GGA-PBEsol gives Cu1 P2 Zr2 (space group P63/mmc) a Debye temperature (elastic) of 457.9 K.

PET-OMat-S (machine-learned potential) gives V4MnCrAl2 (space group P-4m2) (1 + 1 superlattice) a Debye temperature (elastic) of 430.8 K.

GGA-PBEsol predicts that Co1 Ge2 Ni1 Zr2 (space group P21/c) (2 + 2 superlattice) has a Debye temperature (elastic) of 445.9 K.

When Pd1 Se1 Te1 (alloy, CdI2-type 1T, Se/Te disordered, P-3m1) is measured, the Debye temperature is 213 K (calorimetric, specific heat). rVV10 predicts that Pd1 Se1 Te1 (space group P3m1) (1 + 1 superlattice) has a Debye temperature (elastic) of 192.3 K.

PET-OMAD-S (machine-learned potential) predicts that Hg2 Mg1 Se4 Te2 Zn3 (space group Cm) has a Debye temperature (elastic) of 185.4 K.

PET-OMat-S (machine-learned potential) predicts that FeCoRuGe (space group F-43m) (1 + 1 superlattice) has a Debye temperature (elastic) of 356.4 K.

PET-OMat-S (machine-learned potential) gives Al2 In1 P1 Sb2 (space group Imm2) a Debye temperature (elastic) of 278.8 K.

MACE-MPA-0 (machine-learned potential) gives Cr1 Li2 Se4 Ti1 (space group P2/m) a Debye temperature (elastic) of 301.0 K.